Computed values

[DFT (PBEsol)] ordered NiGe0.5Si0.5(010) surface (Pmc2_1, #26), 16.9 Å slab: work function = 4.47 eV
[rev-vdW-DF2] Ge1 In2 Te4 (R-3m, #166), nanosheet, 2L: work function = 5.35 eV
[DFT (PBE)] CoCuAl2 (Cmmm), (010) surface, 5.6 Å film: work function = 4.33 eV
[AM05] O4 Ti1 W1(100) surface (I-4m2, #119), 3.9 Å slab: work function = 3.95 eV
[DFT (r2SCAN)] Hf4 N3(11-20) surface (R3m, #160), 4.8 Å slab: work function = 3.50 eV
[DFT (PBE)] B2 Fe2 Y1(100) surface (I4/mmm, #139), 7.2 Å slab: work function = 4.31 eV
[DFT (PBEsol)] Ag1 Co3(100) surface (Pmmn, #59), 8.2 Å slab: work function = 4.97 eV
[DFT (PBEsol)] Co1 Fe3(100) surface (Pmma, #51), 5.9 Å slab: work function = 4.97 eV
[DFT (PBE)] In1 N2 Y1(110) surface (P4/mmm, #123), 9.6 Å slab: work function = 3.70 eV
[r2SCAN+SOC] Ag2 La1(110) surface (Imma, #74), 6.0 Å slab: work function = 3.29 eV
[DFT (PBEsol)] Al4 Sr1(100) surface (I4/mmm, #139), 6.6 Å slab: work function = 3.95 eV; vs expt.: Al4 Sr1 (body-centred tetragonal, I4/mmm): work function 3.05 eV (film, (001) face, UPS secondary electron cutoff)
[DFT-LDA] CsCl-type TaW(110) surface, 9.2 Å slab: work function = 4.98 eV
[DFT (PBE)] Mo, (110) film, about 9 Å thick: work function = 4.59 eV
[DFT (PBE)] Fe1 Ru1(110) surface (Pm-3m, #221), 10.5 Å slab: work function = 4.83 eV
[WC] D022 VNi3(100) surface, 5.3 Å slab: work function = 4.28 eV
[DFT-LDA] C1 In1 N1 Zr1(110) surface (P4/mmm, #123), 7.0 Å slab: work function = 4.05 eV
[DFT (PBE)] Mo1 Re1 S2 Te2(110) surface (Imm2, #44), 15.0 Å slab: work function = 4.68 eV
[DFT-LDA] Fe1 Mn1 Ni1 Pd1(110) surface (Pmm2, #25), 4.3 Å slab: work function = 4.76 eV
[DFT (PBEsol)] B2 MgAu(110) surface (Pm-3m, #221), 4.6 Å slab: work function = 3.98 eV
[PBE+D3(BJ)] CuO (P42/mmc), (101) surface, 7.6 Å film: work function = 4.93 eV; vs expt.: CuO (C2/c): work function 5.34 eV (photoemission)
[vdW-DF-C09] Ta1 W3(010) surface (Cmmm, #65), 9.0 Å slab: work function = 4.58 eV
[DFT-LDA] S2 Ta1, nanosheet: work function = 5.39 eV
[rev-vdW-DF2] 2H-NbS2 (P63/mmc), sheet, 4 layers: work function = 6.30 eV
[DFT (PBEsol)] Ta1 W2(001) surface (Fmmm, #69), 20.3 Å slab: work function = 4.89 eV